Computed values

## Ti2MnIn (Fm-3m)
DFT-r2SCAN results
volume: 17.4 Å³ per atom

## Ba2CaRuSb3 (P1)
DFT-r2SCAN results
volume: 33.1 Å³ per atom

## C28H2O10N28S4 (P-1)
HSE06+D3 results
volume: 12.9 Å³ per atom

## RbNa3TiS4 (P-43m)
HSEsol results
volume: 32.3 Å³ per atom

## Rh3F4 (R-3)
DFT-r2SCAN results
volume: 13.8 Å³ per atom

## Bi2CoSnO6 (P21/c)
r2SCAN+U+rVV10 results
volume: 12.7 Å³ per atom

## La2Zn2BN3 (Imm2)
DFT-r2SCAN results
volume: 16.4 Å³ per atom

## AgHf2O3(BO3) (P21/c)
DFT-r2SCAN results
volume: 11.3 Å³ per atom

## TiSiOF6 (P-1)
r2SCAN+rVV10 results
volume: 13.1 Å³ per atom

## Ni12OsTa7Te12 (P2/m)
r2SCAN+rVV10 results
volume: 19.6 Å³ per atom

## V2AuGe (P4/mmm)
DFT-r2SCAN results
volume: 15.2 Å³ per atom

## manganese tungsten oxide (I41md)
r2SCAN+U results
volume: 11.7 Å³ per atom
lab value: MnWO4 (P2/c): volume = 11.53 Å³/atom (diffraction)

## GdGaO2 (P21)
DFT-r2SCAN results
volume: 15.2 Å³ per atom

## PdGeAs2 (Pbcn)
r2SCAN+rVV10 results
volume: 18.8 Å³ per atom

## ZrSnSiO6 (Pmna)
r2SCAN+rVV10 results
volume: 11.2 Å³ per atom

## V2ZnSn2 (Amm2)
DFT-r2SCAN results
volume: 19.4 Å³ per atom

## KNaBaMgI6 (Cc)
DFT-r2SCAN results
volume: 44.5 Å³ per atom

## Na2MgPb (P4/nmm)
DFT-r2SCAN results
volume: 25.3 Å³ per atom
lab value: Na2MgPb (P63/mmc): volume = 28.75 Å³/atom (293 K, diffraction)

## Sr2LaSi (P4/nmm)
DFT-r2SCAN results
volume: 44.9 Å³ per atom

## K3SrF5 (P21/m)
DFT-r2SCAN results
volume: 18.1 Å³ per atom

## aluminum(III) oxide (P2/m)
DFT-r2SCAN results
volume: 10.8 Å³ per atom
lab value: Al2O3 (R-3c): volume = 8.50 Å³/atom (diffraction)

## CuMgMnPtSe4 (P-4m2)
DFT-r2SCAN results
volume: 23.1 Å³ per atom

## SrSc2O2 (P4/nmm)
DFT-r2SCAN results
volume: 20.3 Å³ per atom

## MnFeGe2 (C2/m)
DFT-r2SCAN results
volume: 14.7 Å³ per atom